First-principles data

Bi1 Te1 (#225), (110) plane strained biaxially by +0.5% / PET-OMAD-S (machine-learned potential) / strain energy Es: 0.147 meV per atom / average in-plane stress (tensile positive): 0.149 GPa
Al1 Au1 P2 Pt10 (#47) / AM05 (remark: doubtful: it includes the strain energy of another functional's geometry) / ΔEf: -0.37 eV/atom
Ge2SbAlTe5 (P3m1), -2% biaxial strain in the (0001) plane / r²SCAN0 (remark: doubtful: the step to a band edge, which was taken from another method's bands, may not hold here) / calculated E_gap: 0.69 eV
B2 Co1 Ni1 (#123) / PET-OMat-S (machine-learned potential) / ΔEf: 0.01 eV/atom
C1 Ge1 Si6 (#6), ε_[010] = +2.4%, uniaxial / GGA-PBEsol / maximum distance from C to its first-shell neighbors: 2.102 Å / mean transverse strain ε_trans: -0.510 %
S3 Sb1 Tl1 (#62) / MACE-MPA-0 (machine-learned potential) / incompressibility: 18 GPa
C5 Si4 Sn1 (#160), (101̄0) plane strained biaxially by +0.75% / PBE+D3(BJ) / CBM effective mass: 0.37 m_0
AlCu (P-1), -1% uniaxial strain along [001] / CHGNet 0.3.0 (machine-learned potential) / volume per atom: 14.0 Å^3/atom [experimental value: unstrained AlCu (C2/m): volume 14.03 Å³/atom (diffraction)]
ilmenite-type ZnSnO₃ / SevenNet-l3i5 (machine-learned potential) / relative energy E_rel (reference: R3c structure): 10.91 meV per atom
Zr2CP (P4/mmm) / revPBE / calculated E_gap: 0.00 eV
Sb4As3I3 (Cm) / LDA (remark: doubtful: it includes the strain energy of another functional's geometry) / ΔEf: -0.27 eV/atom
Hf1 O8 Zr3 (#6), (001) plane strained biaxially by -1.2% / HSE06@PBE / calculated E_gap: 6.26 eV
Mg2SnSiP4 (C2) / GGA-PBE / ρ: 2.850 g/cm3 / average nearest-neighbor distance ⟨dNN⟩: 2.383 Å / lattice constant a: 12.44 Å / cell parameter along the b axis: 5.834 Å / c-axis lattice parameter: 11.61 Å / lattice parameter β (conventional cell): 117.9 °
ZrVSe2Te2, sheet / GGA-PBE (remark: doubtful) / ΔEf: -0.80 eV/atom
Bi1 Cl2 N2 Sb1 (#65), pressure: 1.5 GPa / GGA-PBE / lattice constant a: 7.234 Å / cell parameter along the b axis: 10.12 Å / c-axis lattice parameter: 3.244 Å / ρ: 6.007 g/cm3 / average nearest-neighbor distance ⟨dNN⟩: 2.330 Å / shortest bond length from N to its first coordination sphere: 2.094 Å
PtReS3Se (P3m1) / PBE+D3(BJ) / net magnetic moment μ: 0.03 μ_B/atom